First-principles data

Task: estimate the r²SCAN+U result for Ag4FeF8 (space group C2/m).
Answer: formation enthalpy -1.60 eV/atom

Q: What does r²SCAN give for Rb3(AsF6)Cl2 (space group C2/m)?
A: The main component Vzz of the EFG tensor at As is 0.86 ×10²¹ V/m², the arsenic electric field gradient (EFG) asymmetry parameter is 0.03, the As NQCC (absolute value) is 6.47 MHz, the highest ν_NQR(As) is 3.24 MHz, the main component Vzz of the EFG tensor at Cl is 1.87 ×10²¹ V/m² and the chlorine electric field gradient (EFG) asymmetry parameter is 0.21.

Q: What does r²SCAN give for KGdBeF6 (space group P21/m)?
A: The ΘCW is -0.28 K.

Q: What does r²SCAN give for CuInW2O8 (space group C2/c)?
A: The energy above the hull (EAH) is 0.0 meV per atom, the cohesion energy is 5.75 eV/atom, the mass density is 8.06 g/cm³ and the spin-orbit-corrected formation energy per atom is -1.990 eV/atom.

Q: What does r²SCAN give for BaPd4SbAs2 (space group P4/mmm)?
A: The elastic tensor component C11 is 151 GPa, the elastic tensor component C12 is 68.1 GPa, the elastic tensor component C13 is 72.5 GPa, the elastic tensor component C33 is 112 GPa and the elastic tensor component C66 is 19.5 GPa.

Task: estimate the r²SCAN result for Pd5Pt3 (space group I-4m2).
Answer: absolute local spin moment on Pd including SOC 0.18 μB, absolute local spin moment on Pt including SOC 0.18 μB and total spin magnetic moment with spin-orbit coupling 1.37 μB per formula unit

Task: estimate the r²SCAN+rVV10 result for C28H10F10 (space group P-1).
Answer: valence-band separation Ev1 − Ev2 0.43 eV

Q: What does r²SCAN give for LaNi5B2 (space group Immm)?
A: The modulus of elasticity in shear is 75.3 GPa, the E-modulus is 196 GPa, the Poisson's ratio (μ) is 0.30, the mass density is 8.08 g/cm³, the bulk modulus −V(∂P/∂V) is 166 GPa and the elastic anisotropy (universal index) is 0.57.

Task: estimate the r²SCAN result for Ca2MgSnN (space group P4/mmm).
Answer: CIELAB lightness 61, CIE 1976 a* coordinate 4, CIE b* -10 and colour coordinate C* (CIELAB) 10

Task: estimate the r²SCAN result for Na3Hg2F8 (space group C2/m).
Answer: magnetic polarization J 0.063 T and spin polarization at the Fermi level -100 %

Q: What does r²SCAN give for TmPdSn (space group Pnma)?
A: The ħω_p (intraband, unscreened) is 4.00 eV, the lowest principal unscreened plasma frequency is 3.64 eV, the lowest plasmon energy is 14.00 eV, the opaque-surface solar absorptance α_sol is 49 %, the fraction of daylight transmitted by a 10-nm-thick film is 35 % and the energy width ΔE of the hyperbolic window is 0.00 eV.

Q: What does r²SCAN give for Tl2Cu2ZrS4 (space group C2/m)?
A: The volume is 21.2 A^3/atom.

Q: What does r²SCAN give for Ba2Pt3ZnSi4 (space group P-4m2)?
A: The interband imaginary permittivity ε″ at 0.5 eV is 65, the interband imaginary permittivity ε″ at 0.75 eV is 36, the interband imaginary permittivity ε″ at 1 eV is 24, the interband imaginary permittivity ε″ at 1.25 eV is 22, the interband imaginary permittivity ε″ at 1.5 eV is 20 and the interband imaginary permittivity ε″ at 2 eV is 15.

Q: What does r²SCAN+rVV10 give for B2 CsI?
A: The volume is 46.7 A^3/atom.
In experiments on it, the volume is 47.62 Å³/atom (diffraction).

Q: What does HSE06 give for KBaRu2O8 (space group C2/m)?
A: The calculated E_gap is 0.00 eV.

Q: What does r²SCAN give for Mg2Ag9Al4 (space group P-3m1)?
A: The formation enthalpy is -0.05 eV/atom.

Task: estimate the r²SCAN+rVV10 result for RbScSnBr6 (space group P312).
Answer: hydrostatic pressure coefficient of the energy gap -157 meV/GPa, calculated band gap volume deformation potential 1.80 eV, calculated rate of change of the minimum vertical gap with the natural logarithm of volume 1.61 eV and bulk modulus −V(∂P/∂V) 11.5 GPa

Task: estimate the r²SCAN result for Au5Zn4Al (space group P4/mmm).
Answer: formation enthalpy -0.24 eV/atom

Task: estimate the r²SCAN result for Y12Co6Sn (space group Im-3).
Answer: main component Vzz of the EFG tensor at Y -4.59 ×10²¹ V/m², yttrium electric field gradient (EFG) asymmetry parameter 0.34, main component Vzz of the EFG tensor at Co 6.10 ×10²¹ V/m², cobalt electric field gradient (EFG) asymmetry parameter 0.86, Co NQCC (absolute value) 61.9 MHz and highest ν_NQR(Co) 12.2 MHz

Q: What does r²SCAN give for Ti5Si2P (space group I4/mcm)?
A: The interband imaginary permittivity ε″ at 0.5 eV is 77, the interband imaginary permittivity ε″ at 0.75 eV is 34, the interband imaginary permittivity ε″ at 1 eV is 29, the interband imaginary permittivity ε″ at 1.25 eV is 24, the interband imaginary permittivity ε″ at 1.5 eV is 22 and the interband imaginary permittivity ε″ at 2 eV is 18.

Q: What does r²SCAN+U give for Fe2OF3 (space group Pmn21)?
A: The electron effective mass is 19.00 mₑ.

Q: What does r²SCAN+rVV10 give for K3YNp2S6 (space group C2/m)?
A: The magnetic polarization J is 0.29 T.

Task: estimate the r²SCAN result for Ag5Sb4 (space group I4/mmm).
Answer: DOS at the Fermi level 0.29 per eV per atom

Q: What does r²SCAN+rVV10 give for TiTeSe4 (space group P2/m)?
A: The elastic tensor component C44 is 44.6 GPa, the elastic tensor component C55 is 12.8 GPa, the elastic tensor component C66 is 10.3 GPa, the elastic tensor component C15 is -0.4 GPa, the elastic tensor component C25 is -5.2 GPa and the elastic tensor component C35 is 3.4 GPa.

Task: estimate the r²SCAN result for TaNb2Sn (space group P4/mmm).
Answer: mean imaginary part of the interband dielectric function from 800 to 2500 nm 40

Task: estimate the r²SCAN result for ScNiPt2 (space group P4/mmm).
Answer: avg. Bader charge (Sc) 1.67 e, avg. Bader charge (Ni) 0.06 e and avg. Bader charge (Pt) -0.86 e

Q: What does r²SCAN give for delta-Ni5Ga3?
A: The reflectance at a wavelength of 450 nm is 46 %, the reflectance at a wavelength of 550 nm is 58 %, the reflectance at a wavelength of 633 nm is 63 % and the reflectance at a wavelength of 650 nm is 65 %.

Q: What does r²SCAN give for WFe4Pt5 (space group P4/mmm)?
A: The worst-axis ρ0λ is 42.2 ×10⁻¹⁶ Ω m².

Q: What does r²SCAN give for LaNiRhP2 (space group P4/nmm)?
A: The volume-specific absorption cross-section σ_abs/V of a small sphere in H₂O (400–700 nm) is 14 μm²/μm³ and the volume-specific absorption cross-section σ_abs/V of a small sphere in H₂O (700–1350 nm) is 5.9 μm²/μm³.

Task: estimate the r²SCAN+rVV10 shifted to the HSE06 gap result for CePrBr5 (space group P21/m).
Answer: refractive index at 589 nm for light polarized at 26° to a 2.21, b-axis refractive index at 589 nm 1.95 and refractive index at 589 nm at 27° to the c axis 2.13

Task: estimate the r²SCAN+rVV10 shifted to the HSE06 gap result for CsRbOsO4 (space group I-4).
Answer: ordinary-ray index of refraction at a wavelength of 589 nm 1.89 and refractive index n in the crystallographic c direction at λ = 589 nm 1.64

Task: estimate the r²SCAN+rVV10 result for GeAsSe (space group C2/m).
Answer: calculated rate of change of the minimum vertical gap with the natural logarithm of volume 0.67 eV and bulk modulus −V(∂P/∂V) 23.7 GPa